Computed values

SevenNet-0 (machine-learned potential) gives CsSnCO3F (P-6m2) a formation energy per atom of -1.76 eV per atom.
rSCAN gives BaSr2Sc3Sn3H3 (R32) (remark: doubtful: it includes the strain energy of another functional's geometry) a formation energy per atom of -0.60 eV per atom.
PET-OMAD-S (machine-learned potential) predicts that PdSe5 (P2/m) has a formation energy per atom of -0.14 eV per atom.
DFT-LDA gives BaBeSi (Pnma) a formation energy per atom of -0.22 eV per atom.
SOGGA gives ScAu5Si (P4/mmm) a formation energy per atom of -0.35 eV per atom.
DFT-LDA predicts that Ba2Nb2O7 (C2/m) has a formation energy per atom of -3.20 eV per atom.
Experimentally, Ag2Se (P212121) has a formation enthalpy of -43 kJ/mol (298 K, thermochemical tables). SCAN+rVV10 predicts that disilver selenide (P2_12_12_1) has a formation energy per atom of -0.08 eV per atom.
DFT (PBEsol) gives Cs2Y2CaMgSe6 (Amm2) a formation energy per atom of -1.61 eV per atom.
HSE06 hybrid DFT gives SrLa2Ga3 (P4/mmm) a formation energy per atom of -0.52 eV per atom.
DFT (PBEsol) gives Hf4InAl (P-6m2) a formation energy per atom of -0.21 eV per atom.
DFT-LDA predicts that ZrPd2Au (I4/mmm) has a formation energy per atom of -0.78 eV per atom.
HSE06 hybrid DFT gives Al4NPBi2 (Pm) (remark: doubtful: it includes the strain energy of another functional's geometry) a formation energy per atom of -0.25 eV per atom.
r2SCAN+D3(BJ) predicts that Ti6Al3CN2 (Cm) has a formation energy per atom of -1.15 eV per atom.
DFT-LDA predicts that InGa2As2Sb (P3m1) has a formation energy per atom of -0.15 eV per atom.
DFT-LDA predicts that Ni2CuSi (I4/mmm) (remark: doubtful: it includes the strain energy of another functional's geometry) has a formation energy per atom of -0.41 eV per atom.
r2SCAN meta-GGA gives ScOBr (Imma) (remark: doubtful: it includes the strain energy of another functional's geometry) a formation energy per atom of -2.98 eV per atom.